Relaxed structures from a DFT study of P on O's site in HfO2 (P21/c)

They can include metastable forms and reference structures, such as a clean host or a free molecule. Learned potentials proposed many of the starting structures, and made any amorphous part.

A periodic cell (Hf24O47P, charge +7), relaxed in r2SCAN with forces of up to 0.44 eV/Å left:
72
Lattice="5.9776 -5.1817 -5.2301 5.9776 5.1817 -5.2301 3.3847 0 10.4407" pbc="T T T"
O 8.546 0.899 -7.116
Hf 10.058 -0.367 -6.681
Hf 7.329 2.325 -6.353
Hf 7.266 -2.865 -6.304
O 8.973 -1.781 -5.875
O 10.762 1.158 -5.336
O 11.377 -1.303 -5.116
O 6.161 3.757 -5.137
O 6.463 -1.614 -4.563
O 8.051 1.714 -4.427
O 7.994 -3.39 -4.129
Hf 9.984 -2.443 -4.129
Hf 9.658 2.853 -4.059
Hf 12.039 0.142 -3.691
Hf 6.802 0.396 -3.673
O 8.424 -1.083 -3.309
P 7.268 -2.275 -3.146
O 5.836 -3.55 -2.813
O 10.429 1.307 -2.74
O 5.319 1.401 -2.685
O 10.875 -1.313 -2.537
O 5.772 4.003 -2.484
O 6.165 -1.24 -2.268
O 12.791 0.893 -1.891
O 7.956 -2.844 -1.773
O 7.723 0.952 -1.847
O 2.517 0.856 -1.695
Hf 9.443 -0.04 -1.562
Hf 4.183 -0.174 -1.459
Hf 6.52 2.437 -1.068
Hf 6.174 -2.782 -0.76
O 8.17 3.612 -0.783
O 3.035 -1.705 -0.732
O 10.052 1.282 -0.15
O 4.907 1.262 -0.083
O 10.196 -1.307 0.051
O 5.285 -1.258 0.192
O 7.243 -3.511 0.731
O 12.331 1.562 0.722
O 7.242 1.712 0.743
Hf 8.947 2.806 1.069
Hf 8.971 -2.52 1.228
Hf 0.807 -0.037 1.398
Hf 6.06 0.237 1.496
Hf 11.08 0.156 1.509
O 7.731 -0.932 1.669
O 7.733 4.246 1.826
O 12.737 -1.007 1.89
O 2.577 -0.77 1.924
O 9.569 1.287 2.449
O 9.617 -3.918 2.53
O 4.472 1.303 2.521
O 4.95 -1.354 2.749
O 10.068 3.8 2.716
O 10.013 -1.383 2.827
O 6.743 0.9 3.355
Hf 8.397 -0.137 3.556
Hf 8.45 4.879 3.681
Hf 3.555 -0.253 3.766
Hf 5.646 -2.829 4.088
Hf 5.524 2.366 4.151
O 7.458 -1.744 4.435
O 7.178 3.491 4.474
O 9.177 -4.053 5.09
O 9.151 1.07 5.079
O 3.98 1.216 5.162
O 4.608 -1.285 5.337
O 6.294 1.63 6
Hf 7.888 -2.475 6.252
Hf 7.912 2.761 6.296
Hf 5.185 0.13 6.79
O 6.99 -0.914 7.124

A periodic cell (Hf24O47P, charge +6, atomic moments summing to 0.6 μB), relaxed in r2SCAN with forces of up to 0.37 eV/Å left:
72
Lattice="5.9776 -5.1817 -5.2301 5.9776 5.1817 -5.2301 3.3847 0 10.4407" pbc="T T T"
O 8.577 0.936 -7.113
Hf 10.091 -0.325 -6.669
Hf 7.268 -2.86 -6.331
Hf 7.326 2.33 -6.344
O 8.97 -1.728 -5.88
O 10.828 1.206 -5.325
O 11.366 -1.293 -5.1
O 6.167 3.757 -5.131
O 6.449 -1.615 -4.581
O 8.088 1.666 -4.452
O 7.983 -3.413 -4.26
Hf 9.969 -2.437 -4.136
Hf 9.684 2.837 -4.067
Hf 12.008 0.156 -3.667
Hf 6.834 0.37 -3.658
O 8.406 -1.182 -3.256
P 7.227 -2.374 -3.191
O 5.798 -3.537 -2.891
O 10.403 1.303 -2.723
O 5.333 1.381 -2.69
O 10.847 -1.315 -2.51
O 5.787 4.003 -2.475
O 6.217 -1.29 -2.261
O 7.919 -3.171 -1.924
O 12.765 0.889 -1.861
O 7.728 0.979 -1.871
O 2.535 0.876 -1.723
Hf 4.183 -0.19 -1.457
Hf 9.394 -0.115 -1.476
Hf 6.523 2.434 -1.075
O 8.152 3.635 -0.773
Hf 6.331 -2.738 -0.702
O 3.005 -1.677 -0.718
O 4.903 1.273 -0.1
O 10.016 1.283 -0.133
O 10.312 -1.277 0.102
O 5.276 -1.243 0.196
O 12.3 1.581 0.717
O 7.246 1.703 0.731
O 7.287 -3.576 0.803
Hf 8.936 2.82 1.076
Hf 8.95 -2.438 1.188
Hf 0.812 -0.033 1.387
Hf 6.06 0.241 1.494
Hf 11.09 0.17 1.534
O 7.709 -0.922 1.768
O 12.766 -0.981 1.903
O 2.57 -0.788 1.91
O 7.696 4.219 1.851
O 9.615 -3.896 2.497
O 4.49 1.307 2.496
O 9.569 1.304 2.471
O 10.066 3.816 2.715
O 4.924 -1.34 2.756
O 10.02 -1.345 2.841
O 6.756 0.931 3.354
Hf 8.391 -0.132 3.59
Hf 3.51 -0.21 3.746
Hf 8.442 4.893 3.67
Hf 5.595 -2.833 4.083
Hf 5.542 2.375 4.148
O 7.417 -1.728 4.433
O 7.2 3.492 4.489
O 9.166 -4.052 5.052
O 9.161 1.081 5.104
O 3.998 1.248 5.132
O 4.577 -1.267 5.335
O 6.313 1.631 6.001
Hf 7.861 -2.467 6.233
Hf 7.924 2.763 6.311
Hf 5.167 0.155 6.778
O 6.987 -0.913 7.127

A periodic cell (Hf24O47P, charge +7), relaxed in r2SCAN with forces of up to 0.35 eV/Å left:
72
Lattice="5.9776 -5.1817 -5.2301 5.9776 5.1817 -5.2301 3.3847 0 10.4407" pbc="T T T"
O 8.484 0.89 -7.065
Hf 10.142 -0.257 -6.856
Hf 7.265 -2.76 -6.334
Hf 7.287 2.344 -6.302
O 9.029 -1.711 -5.963
O 11.536 -1.199 -5.306
O 10.747 1.195 -5.302
O 6.206 -1.299 -5.126
O 6.203 3.886 -5.136
Hf 10.179 -2.301 -4.442
O 8.023 1.654 -4.323
Hf 9.78 2.606 -4.177
O 8.039 -3.506 -4.134
Hf 6.575 -5.016 -3.793
Hf 6.793 0.129 -3.708
Hf 12.119 0.184 -3.693
O 8.582 -1.408 -3.315
O 5.248 -3.904 -2.712
O 5.353 1.255 -2.729
O 10.466 1.301 -2.677
P 8.451 -2.937 -2.618
O 11.027 -1.305 -2.624
O 5.836 3.811 -2.593
O 5.783 -1.425 -2.517
O 7.689 -4.282 -1.982
O 12.816 0.866 -1.861
O 7.681 0.65 -1.831
O 2.513 0.907 -1.732
Hf 9.487 -0.183 -1.552
Hf 4.164 -0.24 -1.506
O 8.24 -2.143 -1.207
Hf 6.59 2.284 -1.214
Hf 6.178 -2.832 -1.01
Hf 11.625 2.284 -1.042
O 8.244 3.405 -0.996
O 2.94 -1.618 -0.561
O 4.911 1.214 -0.103
O 10.007 1.204 -0.106
O 10.367 -1.32 0.047
O 5.37 -1.345 0.055
O 7.177 -3.451 0.707
O 12.329 1.628 0.744
O 7.182 1.733 0.727
Hf 8.948 -2.514 1.119
Hf 8.937 2.726 1.092
Hf 6.13 0.109 1.412
Hf 11.093 0.17 1.526
O 7.764 -0.915 1.665
O 7.836 4.316 1.724
O 12.804 -0.952 1.789
O 9.576 -3.863 2.534
O 4.546 -1.147 2.466
O 9.507 1.288 2.493
O 3.967 1.645 2.642
O 10.005 -1.361 2.722
O 10.075 3.79 2.721
O 6.521 0.789 3.292
Hf 8.434 -0.209 3.667
Hf 8.509 4.911 3.66
Hf 3.494 -0.286 3.928
Hf 5.635 2.403 4.192
O 7.249 -1.689 4.407
O 7.32 3.409 4.388
O 9.146 -3.937 5.113
O 9.112 1.204 5.095
O 4.03 1.2 5.204
O 4.554 -1.321 5.337
O 6.342 1.651 6.001
Hf 7.988 -2.366 6.284
Hf 8.031 2.717 6.29
Hf 5.167 0.174 6.814
O 6.832 -0.943 7.121

A periodic cell (Hf24O47P, charge +6, atomic moments summing to 0.7 μB), relaxed in r2SCAN with forces of up to 0.36 eV/Å left:
72
Lattice="5.9776 -5.1817 -5.2301 5.9776 5.1817 -5.2301 3.3847 0 10.4407" pbc="T T T"
O 8.5 0.901 -7.063
Hf 10.16 -0.257 -6.839
Hf 7.263 -2.773 -6.328
Hf 7.29 2.347 -6.3
O 9.017 -1.698 -5.961
O 11.507 -1.227 -5.281
O 10.783 1.2 -5.337
O 6.2 -1.297 -5.118
O 6.202 3.887 -5.131
Hf 10.116 -2.325 -4.4
O 8.041 1.657 -4.331
O 8.083 -3.555 -4.209
Hf 9.817 2.595 -4.207
Hf 6.591 -5.012 -3.789
Hf 6.802 0.136 -3.696
Hf 12.113 0.179 -3.713
O 8.553 -1.35 -3.309
O 5.256 -3.89 -2.73
O 5.352 1.281 -2.725
O 10.46 1.283 -2.698
P 8.296 -2.918 -2.612
O 11.025 -1.317 -2.618
O 5.835 3.818 -2.582
O 5.73 -1.358 -2.514
O 7.709 -4.446 -1.96
O 12.803 0.863 -1.865
O 7.676 0.664 -1.818
O 2.518 0.923 -1.758
Hf 4.168 -0.235 -1.508
Hf 9.476 -0.21 -1.544
Hf 6.584 2.299 -1.194
Hf 6.253 -2.809 -1.071
O 8.317 -2.106 -1.085
Hf 11.608 2.287 -1.059
O 8.264 3.384 -0.976
O 2.939 -1.605 -0.559
O 4.911 1.212 -0.09
O 10.008 1.199 -0.113
O 5.387 -1.344 0.039
O 10.421 -1.31 0.071
O 7.179 -3.456 0.714
O 12.326 1.634 0.735
O 7.195 1.722 0.734
Hf 8.945 -2.507 1.099
Hf 8.945 2.731 1.084
Hf 6.137 0.102 1.401
Hf 11.105 0.175 1.526
O 7.776 -0.908 1.67
O 7.83 4.31 1.724
O 12.815 -0.946 1.795
O 9.568 -3.864 2.528
O 4.578 -1.183 2.476
O 9.516 1.289 2.493
O 10.008 -1.356 2.732
O 3.882 1.672 2.661
O 10.07 3.795 2.727
O 6.501 0.789 3.284
Hf 8.439 -0.212 3.667
Hf 8.498 4.915 3.658
Hf 3.497 -0.272 3.904
Hf 5.617 2.405 4.182
O 7.246 -1.689 4.397
O 7.318 3.405 4.382
O 9.136 -3.938 5.107
O 9.119 1.206 5.092
O 4.046 1.19 5.206
O 4.557 -1.327 5.341
O 6.352 1.645 5.992
Hf 7.982 -2.361 6.284
Hf 8.028 2.722 6.289
Hf 5.161 0.177 6.807
O 6.808 -0.953 7.121

A periodic cell (Hf24O47P, charge -3), relaxed in r2SCAN with forces of up to 0.20 eV/Å left:
72
Lattice="5.9776 -5.1817 -5.2301 5.9776 5.1817 -5.2301 3.3847 0 10.4407" pbc="T T T"
O 8.478 0.876 -7.052
Hf 10.251 -0.215 -6.736
Hf 7.315 -2.822 -6.371
Hf 7.301 2.378 -6.333
O 9.022 -1.716 -6.041
O 10.655 1.238 -5.259
O 6.249 -1.279 -5.108
O 11.332 -1.316 -5.11
O 6.204 3.951 -5.134
O 8.159 -3.658 -4.699
O 7.986 1.771 -4.453
Hf 9.717 -2.455 -4.11
Hf 9.719 2.786 -4.098
Hf 6.858 0.244 -3.722
Hf 11.941 0.178 -3.738
Hf 6.91 -4.87 -3.564
O 8.601 -0.784 -3.518
O 5.282 1.348 -2.772
O 5.185 -3.811 -2.73
O 10.393 1.315 -2.704
O 5.726 -1.268 -2.491
O 10.96 -1.314 -2.527
O 5.775 3.819 -2.528
P 8.33 -3.309 -2.001
O 2.529 0.923 -1.937
O 7.652 0.987 -1.933
O 12.743 0.856 -1.83
Hf 9.252 -0.312 -1.563
Hf 4.184 -0.192 -1.532
Hf 14.464 -0.202 -1.542
Hf 11.551 2.304 -1.093
Hf 6.438 2.376 -1.122
Hf 6.243 -2.768 -1.016
O 2.996 -1.684 -0.803
O 8.154 3.471 -0.766
O 7.774 -1.151 -0.448
O 4.927 1.246 -0.2
O 9.996 1.183 -0.13
O 10.436 -1.336 0.056
O 5.204 -1.246 0.161
O 7.253 1.668 0.744
O 12.299 1.677 0.787
O 7.068 -3.411 0.852
Hf 8.814 -2.405 0.933
Hf 8.909 2.799 1.078
Hf 6.16 0.136 1.444
Hf 11.112 0.175 1.51
O 12.831 -0.892 1.782
O 7.736 4.311 1.78
O 2.545 -0.925 1.915
O 7.741 -1.028 1.984
O 4.744 1.261 2.365
O 9.532 -3.85 2.451
O 9.559 1.324 2.473
O 4.97 -1.391 2.728
O 10.088 -1.328 2.694
O 10.037 3.855 2.71
O 6.873 0.866 3.394
Hf 3.435 -0.309 3.69
Hf 8.501 -0.27 3.722
Hf 5.596 2.335 4.062
O 7.293 3.468 4.373
O 7.27 -1.72 4.467
O 9.105 -3.882 5.093
O 4.155 1.137 5.132
O 9.13 1.247 5.085
O 4.523 -1.351 5.357
O 6.38 1.697 5.965
Hf 8.034 -2.377 6.305
Hf 8.052 2.832 6.269
Hf 5.162 0.212 6.707
O 6.829 -0.906 7.025

A periodic cell (Hf24O47P, charge -2, atomic moments summing to 0.7 μB), relaxed in r2SCAN with forces of up to 0.27 eV/Å left:
72
Lattice="5.9776 -5.1817 -5.2301 5.9776 5.1817 -5.2301 3.3847 0 10.4407" pbc="T T T"
O 8.472 0.872 -7.057
Hf 10.196 -0.231 -6.736
Hf 7.302 -2.819 -6.375
Hf 7.301 2.376 -6.34
O 9.005 -1.715 -6.028
O 10.706 1.239 -5.296
O 6.244 -1.287 -5.095
O 11.325 -1.283 -5.11
O 6.218 3.948 -5.127
O 8.166 -3.684 -4.717
O 8.007 1.75 -4.47
Hf 9.709 -2.467 -4.1
Hf 9.717 2.782 -4.106
Hf 6.862 0.247 -3.72
Hf 11.933 0.172 -3.71
Hf 6.901 -4.892 -3.645
O 8.592 -0.8 -3.495
O 5.289 1.366 -2.767
O 5.239 -3.831 -2.71
O 10.397 1.311 -2.715
O 5.72 -1.257 -2.487
O 10.931 -1.332 -2.513
O 5.785 3.864 -2.505
P 8.281 -3.358 -2.013
O 2.523 0.933 -1.944
O 7.658 1.009 -1.932
O 12.74 0.85 -1.826
Hf 9.246 -0.289 -1.549
Hf 4.174 -0.168 -1.53
Hf 14.46 -0.21 -1.546
Hf 11.562 2.307 -1.089
Hf 6.439 2.397 -1.118
Hf 6.236 -2.714 -1.019
O 3.003 -1.687 -0.811
O 8.143 3.529 -0.765
O 7.773 -1.155 -0.452
O 4.928 1.267 -0.198
O 9.993 1.192 -0.136
O 10.415 -1.34 0.058
O 5.205 -1.231 0.162
O 7.259 1.68 0.736
O 7.079 -3.45 0.82
O 12.304 1.67 0.795
Hf 8.814 -2.411 0.952
Hf 8.912 2.81 1.078
Hf 6.17 0.146 1.442
Hf 11.099 0.172 1.502
O 12.824 -0.896 1.791
O 7.719 4.296 1.801
O 2.555 -0.934 1.901
O 7.736 -1.038 1.987
O 4.734 1.246 2.372
O 9.523 -3.849 2.452
O 9.559 1.326 2.468
O 4.986 -1.403 2.721
O 10.087 -1.323 2.7
O 10.036 3.857 2.707
O 6.876 0.867 3.39
Hf 3.477 -0.324 3.681
Hf 8.502 -0.27 3.728
Hf 5.608 2.33 4.069
O 7.298 3.467 4.385
O 7.281 -1.73 4.474
O 9.111 -3.897 5.102
O 4.16 1.135 5.124
O 9.134 1.249 5.087
O 4.531 -1.352 5.353
O 6.384 1.7 5.968
Hf 8.025 -2.38 6.317
Hf 8.048 2.831 6.276
Hf 5.163 0.214 6.705
O 6.833 -0.899 7.024

A periodic cell (Hf24O47P, charge -3), relaxed in r2SCAN with forces of up to 0.23 eV/Å left:
72
Lattice="5.9776 -5.1817 -5.2301 5.9776 5.1817 -5.2301 3.3847 0 10.4407" pbc="T T T"
O 8.494 0.911 -7.036
Hf 10.218 -0.218 -6.723
Hf 7.299 -2.788 -6.353
Hf 7.299 2.385 -6.323
O 9.033 -1.717 -6.008
O 10.629 1.245 -5.258
O 6.227 -1.275 -5.066
O 11.327 -1.299 -5.097
O 6.209 3.982 -5.1
O 8.127 -3.612 -4.628
O 7.981 1.779 -4.436
Hf 9.73 -2.451 -4.075
Hf 9.712 2.791 -4.084
Hf 11.915 0.18 -3.717
Hf 6.852 0.255 -3.701
Hf 6.886 -4.879 -3.594
O 8.589 -0.797 -3.481
O 5.272 1.362 -2.753
O 5.213 -3.803 -2.722
O 10.367 1.317 -2.683
O 5.703 -1.258 -2.48
O 10.953 -1.317 -2.517
O 5.779 3.841 -2.503
P 8.326 -3.316 -1.886
O 2.509 0.934 -1.893
O 7.643 1.007 -1.921
O 12.717 0.845 -1.805
Hf 9.248 -0.298 -1.537
Hf 4.171 -0.168 -1.51
Hf 14.457 -0.174 -1.541
Hf 11.544 2.307 -1.074
Hf 6.433 2.391 -1.1
Hf 6.195 -2.737 -1.016
O 2.986 -1.668 -0.788
O 8.15 3.491 -0.758
O 7.709 -1.11 -0.465
O 4.916 1.264 -0.181
O 9.976 1.204 -0.108
O 10.452 -1.305 0.089
O 5.181 -1.228 0.172
Hf 8.76 -2.48 0.749
O 7.243 1.692 0.765
O 12.289 1.688 0.807
O 6.982 -3.388 0.884
Hf 8.905 2.815 1.093
Hf 6.194 0.118 1.462
Hf 11.088 0.172 1.531
O 12.839 -0.871 1.796
O 7.733 4.345 1.779
O 2.555 -0.896 1.917
O 7.826 -1.009 1.951
O 4.746 1.262 2.379
O 9.523 -3.811 2.45
O 9.559 1.353 2.493
O 4.997 -1.395 2.728
O 10.028 3.876 2.727
O 10.172 -1.247 2.812
O 6.873 0.856 3.406
Hf 3.457 -0.318 3.692
Hf 8.511 -0.276 3.727
Hf 5.602 2.343 4.074
O 7.312 3.465 4.373
O 7.272 -1.728 4.467
O 9.097 -3.875 5.103
O 4.174 1.129 5.14
O 9.132 1.257 5.101
O 4.521 -1.339 5.37
O 6.38 1.716 5.988
Hf 8.009 -2.364 6.32
Hf 8.047 2.842 6.283
Hf 5.152 0.235 6.739
O 6.816 -0.884 7.04

A periodic cell (Hf24O47P, charge +3), relaxed in r2SCAN with forces of up to 0.46 eV/Å left:
72
Lattice="5.9776 -5.1817 -5.2301 5.9776 5.1817 -5.2301 3.3847 0 10.4407" pbc="T T T"
O 8.464 0.879 -7.066
Hf 10.138 -0.245 -6.768
Hf 7.261 -2.748 -6.321
O 8.996 -1.719 -5.961
O 10.691 1.257 -5.312
O 11.369 -1.245 -5.182
O 6.164 3.911 -5.169
O 6.186 -1.254 -5.105
O 7.98 1.697 -4.425
O 7.998 -3.42 -4.3
Hf 9.936 -2.477 -4.21
Hf 9.63 2.819 -4.106
Hf 11.97 0.209 -3.767
Hf 6.731 0.259 -3.718
O 8.329 -1.13 -3.305
O 10.364 1.293 -2.761
O 5.252 1.362 -2.762
O 5.343 -3.9 -2.681
O 10.865 -1.321 -2.582
O 5.796 3.878 -2.552
P 8.146 -2.638 -2.489
O 5.649 -1.28 -2.49
O 12.751 0.936 -1.95
O 7.64 0.905 -1.888
O 2.434 0.915 -1.796
Hf 14.416 -0.215 -1.609
Hf 4.111 -0.168 -1.531
Hf 9.381 -0.119 -1.531
Hf 6.487 2.409 -1.16
Hf 6.107 -2.709 -1.017
O 8.049 -1.674 -0.898
O 2.971 -1.689 -0.757
O 8.158 3.582 -0.838
O 4.911 1.279 -0.186
O 9.999 1.277 -0.148
O 10.387 -1.266 0.051
O 5.251 -1.242 0.141
O 7.207 -3.606 0.505
O 7.234 1.703 0.702
O 12.323 1.66 0.756
Hf 8.898 -2.44 1.02
Hf 8.904 2.829 1.056
Hf 0.737 0.127 1.4
Hf 6.121 0.202 1.45
Hf 11.096 0.196 1.497
O 7.718 -0.997 1.78
O 12.796 -0.913 1.815
O 7.68 4.272 1.784
O 2.517 -0.747 1.902
O 9.508 -3.85 2.424
O 4.63 1.213 2.401
O 9.543 1.319 2.444
O 4.914 -1.406 2.709
O 10.048 -1.35 2.699
O 10.009 3.847 2.686
O 6.824 0.88 3.35
Hf 3.548 -0.277 3.674
Hf 8.474 -0.234 3.669
Hf 5.617 -2.831 4.121
Hf 5.595 2.363 4.053
Hf 10.652 2.352 4.078
O 7.277 -1.702 4.436
O 7.231 3.51 4.394
O 3.982 1.258 5.003
O 9.111 -3.924 5.071
O 9.08 1.258 5.065
O 4.52 -1.256 5.31
O 6.272 1.708 5.959
Hf 7.984 -2.359 6.298
Hf 7.958 2.794 6.255
Hf 5.115 0.22 6.725
O 6.784 -0.88 7.04

A periodic cell (Hf24O47P, charge +3), relaxed in r2SCAN with forces of up to 0.53 eV/Å left:
72
Lattice="5.9776 -5.1817 -5.2301 5.9776 5.1817 -5.2301 3.3847 0 10.4407" pbc="T T T"
O 8.524 0.908 -7.055
Hf 10.191 -0.231 -6.753
Hf 7.285 -2.779 -6.333
Hf 7.296 2.376 -6.344
O 8.978 -1.726 -6.06
O 10.714 1.316 -5.307
O 6.227 3.941 -5.183
O 6.215 -1.257 -5.11
O 11.19 -1.323 -5.118
O 7.983 -3.474 -4.385
O 7.965 1.806 -4.381
Hf 9.685 -2.387 -4.149
Hf 9.68 2.848 -4.124
Hf 6.85 0.223 -3.713
Hf 11.744 0.234 -3.74
O 8.58 -0.819 -3.448
O 5.269 1.351 -2.749
O 10.307 1.36 -2.706
O 5.57 -3.866 -2.643
O 5.741 -1.309 -2.501
O 10.88 -1.315 -2.535
O 5.832 3.85 -2.516
O 12.69 0.8 -1.913
O 7.556 0.838 -1.75
O 2.462 0.88 -1.833
Hf 4.167 -0.189 -1.552
Hf 14.464 -0.129 -1.596
Hf 9.287 -0.224 -1.54
Hf 6.342 2.336 -1.117
Hf 6.312 -2.667 -1.008
O 8.181 -1.886 -0.936
O 2.986 -1.653 -0.757
O 8.088 3.539 -0.845
P 7.6 5.139 -0.249
O 4.854 1.235 -0.126
O 9.979 1.282 -0.126
O 5.339 -1.247 0.081
O 10.469 -1.225 0.066
O 7.164 -3.401 0.83
O 12.34 1.691 0.758
O 7.181 1.826 0.818
Hf 8.946 -2.363 1.047
Hf 8.998 2.706 1.046
Hf 0.852 0.126 1.403
O 7.804 4.567 1.353
Hf 6.083 0.246 1.465
Hf 11.161 0.197 1.509
O 7.793 -0.812 1.694
O 12.899 -0.846 1.771
O 2.615 -0.723 1.951
O 9.539 -3.831 2.442
O 4.471 1.349 2.472
O 9.581 1.317 2.47
O 5.039 -1.389 2.644
O 9.941 3.843 2.641
O 10.055 -1.333 2.696
O 6.727 0.824 3.394
Hf 3.727 -0.17 3.659
Hf 8.477 -0.216 3.669
Hf 5.637 -2.855 4.106
Hf 5.644 2.439 4.095
O 7.361 3.471 4.279
O 7.339 -1.761 4.375
O 9.08 -3.944 5.068
O 4.157 1.297 5.087
O 9.122 1.255 5.061
O 4.545 -1.272 5.275
O 6.368 1.761 5.999
Hf 8.053 -2.366 6.289
Hf 8.054 2.799 6.259
Hf 5.18 0.248 6.714
O 6.838 -0.891 7.003

A periodic cell (Hf24O47P, charge +6, atomic moments summing to 0.7 μB), relaxed in r2SCAN with forces of up to 0.22 eV/Å left:
72
Lattice="5.9776 -5.1817 -5.2301 5.9776 5.1817 -5.2301 3.3847 0 10.4407" pbc="T T T"
O 8.432 0.839 -7.048
Hf 10.09 -0.294 -6.777
O 8.975 -1.811 -5.931
O 11.387 -1.259 -5.194
O 6.226 -1.211 -5.191
O 10.623 1.178 -5.228
O 6.15 3.91 -5.179
O 7.953 1.792 -4.414
Hf 10.016 -2.417 -4.239
Hf 9.616 2.857 -4.091
O 7.921 -3.258 -3.792
Hf 6.74 0.361 -3.833
Hf 11.995 0.172 -3.697
O 8.445 -1.022 -3.403
O 5.261 1.276 -2.755
P 7.621 -2.174 -2.679
O 6.133 -1.499 -2.665
O 10.387 1.34 -2.719
O 5.339 -3.963 -2.602
O 10.861 -1.298 -2.591
O 5.767 3.806 -2.566
O 7.634 0.854 -1.889
O 12.784 0.942 -1.933
O 2.413 0.871 -1.692
Hf 14.43 -0.232 -1.59
Hf 4.071 -0.125 -1.499
Hf 9.415 -0.048 -1.53
O 8.184 -1.871 -1.209
Hf 6.52 2.373 -1.151
Hf 6.021 -2.882 -0.863
O 8.171 3.56 -0.85
O 3.016 -1.72 -0.772
O 4.891 1.275 -0.138
O 10.021 1.297 -0.134
O 10.339 -1.262 0.039
O 5.289 -1.258 0.066
O 7.214 -3.632 0.518
O 12.355 1.644 0.733
O 7.21 1.711 0.72
Hf 8.92 -2.468 1.031
Hf 8.901 2.816 1.055
Hf 0.712 0.033 1.47
Hf 6.07 0.214 1.477
Hf 11.093 0.202 1.483
O 7.693 -0.973 1.671
O 12.759 -0.949 1.834
O 7.7 4.261 1.816
O 2.526 -0.709 1.889
O 9.553 -3.85 2.432
O 9.536 1.321 2.434
O 4.452 1.331 2.466
O 10 -1.354 2.634
O 4.916 -1.347 2.687
O 10.04 3.849 2.677
O 6.745 0.866 3.34
Hf 8.453 -0.189 3.613
Hf 3.544 -0.27 3.715
Hf 10.591 -2.698 4.032
Hf 5.621 -2.814 4.102
Hf 5.56 2.377 4.09
Hf 10.667 2.378 4.051
O 7.308 -1.711 4.401
O 7.203 3.518 4.418
O 9.061 1.29 5.032
O 9.223 -3.905 5.119
O 3.976 1.236 5.056
O 4.562 -1.262 5.308
O 6.263 1.681 5.984
Hf 7.997 -2.408 6.196
Hf 7.934 2.775 6.249
Hf 5.148 0.171 6.736
O 6.964 -0.886 7.094

A periodic cell (Hf24O47P, charge +4, atomic moments summing to 0.7 μB), relaxed in r2SCAN with forces of up to 0.35 eV/Å left:
72
Lattice="5.9776 -5.1817 -5.2301 5.9776 5.1817 -5.2301 3.3847 0 10.4407" pbc="T T T"
O 8.479 0.891 -7.078
Hf 10.148 -0.222 -6.789
O 9 -1.71 -5.949
O 10.7 1.273 -5.299
O 11.411 -1.214 -5.216
O 6.147 3.877 -5.183
O 6.206 -1.265 -5.111
O 7.983 1.682 -4.437
Hf 10.048 -2.409 -4.304
O 7.984 -3.377 -4.194
Hf 9.627 2.81 -4.104
Hf 11.985 0.238 -3.745
Hf 6.725 0.26 -3.737
O 8.398 -1.181 -3.299
O 5.258 1.336 -2.769
O 5.399 -3.919 -2.659
P 8.016 -2.654 -2.673
O 10.373 1.31 -2.745
O 10.857 -1.314 -2.6
O 5.79 3.842 -2.568
O 5.685 -1.304 -2.501
O 7.654 0.887 -1.919
O 12.765 0.953 -1.946
O 2.443 0.923 -1.768
Hf 14.414 -0.219 -1.607
Hf 4.108 -0.185 -1.54
Hf 9.381 -0.132 -1.505
Hf 6.522 2.378 -1.183
Hf 6.134 -2.695 -0.968
O 8.065 -1.65 -0.864
O 8.164 3.562 -0.841
O 2.96 -1.685 -0.748
O 4.915 1.285 -0.193
O 10 1.275 -0.133
O 10.414 -1.266 0.057
O 5.245 -1.236 0.139
O 7.224 -3.606 0.517
O 12.341 1.647 0.747
O 7.214 1.701 0.705
Hf 8.894 -2.416 1.012
Hf 8.897 2.821 1.067
Hf 0.721 0.038 1.4
Hf 6.086 0.209 1.48
Hf 11.101 0.204 1.496
O 7.69 -0.979 1.787
O 12.797 -0.917 1.822
O 7.676 4.272 1.792
O 2.512 -0.746 1.904
O 9.52 -3.839 2.433
O 4.52 1.292 2.412
O 9.537 1.318 2.452
O 4.916 -1.375 2.71
O 10.028 -1.34 2.691
O 10.008 3.848 2.689
O 6.77 0.877 3.351
Hf 3.541 -0.284 3.699
Hf 8.45 -0.225 3.663
Hf 5.612 -2.825 4.128
Hf 10.624 -2.736 4.081
Hf 10.65 2.348 4.074
Hf 5.577 2.378 4.072
O 7.281 -1.699 4.448
O 7.219 3.51 4.399
O 3.967 1.259 5.01
O 9.154 -3.933 5.08
O 9.069 1.245 5.066
O 4.519 -1.259 5.318
O 6.26 1.695 5.965
Hf 7.991 -2.371 6.293
Hf 7.938 2.771 6.253
Hf 5.108 0.211 6.737
O 6.791 -0.891 7.052
